DFT results

| formula | space group | system | method | cell volume per atom [Å³/atom] | measured |
|---|---|---|---|---|---|
| K3WO4F | P-43m, cubic | - | PBEsol | 19.7 | - |
| Al3N2As | Cmc21 | +0.75% biaxial strain in the (001) plane | PET-OMAD-S (machine-learned potential) | 13.6 | - |
| Ca2InSbO6 | R3, rhombohedral | - | SevenNet-0+D3(BJ) (machine-learned potential) | 13.0 | - |
| Mo-Ir-Co compound Mo2Ir3Co3 | Pm, monoclinic | - | PBEsol | 12.8 | - |
| Zn2TaN3 | C2/m | - | PBEsol | 10.3 | - |
| cassiterite (tin dioxide) | - | - | r2SCAN | 12.1 | volume = 11.92 Å³/atom (diffraction) |
| CrSi2 | Fddd | - | LDA | 11.4 | CrSi2 (P6422): volume = 12.02 Å³/atom (diffraction) |
| Sr2CaBN3 | P4/mmm, tetragonal | - | PBEsol | 16.2 | - |
| C18H12CuS12 | P-1, triclinic | +1.5% (010) biaxial strain | r2SCAN+rVV10 | 12.6 | unstrained C18H12CuS12 (P-1): volume = 12.90 Å³/atom (293 K, diffraction) |
| strontium palladium platinum oxide SrPdPt2O6 | Cmmm, orthorhombic | - | r2SCAN | 12.4 | - |
| Y-Ni-In compound YNiIn | P-62m, hexagonal | +3% (10-10) biaxial strain | PBEsol | 20.0 | - |
| lithium tantalate | Cmcm, orthorhombic | - | SevenNet-l3i5 (machine-learned potential) | 14.7 | LiTaO3 (R3c): volume = 10.56 Å³/atom (diffraction) |
| Ta-Ru-Pd compound Ta3Ru3Pd2 | Pmmm, orthorhombic | -2.25% (100) biaxial strain | PET-OMat-S (machine-learned potential) | 15.3 | - |
| NaSb3O4Br2 | Amm2, orthorhombic | - | MACE-MPA-0 (machine-learned potential) | 18.9 | - |
| AlB2-type titanium diboride | - | +2.4% strain applied along the [11-20] axis | PBEsol | 8.5 | unstrained TiB2 (P6/mmm): volume = 8.59 Å³/atom (diffraction) |
| iron titanium silicide Fe4Ti3Si | Im-3m, cubic | 5 GPa | r2SCAN | 11.7 | - |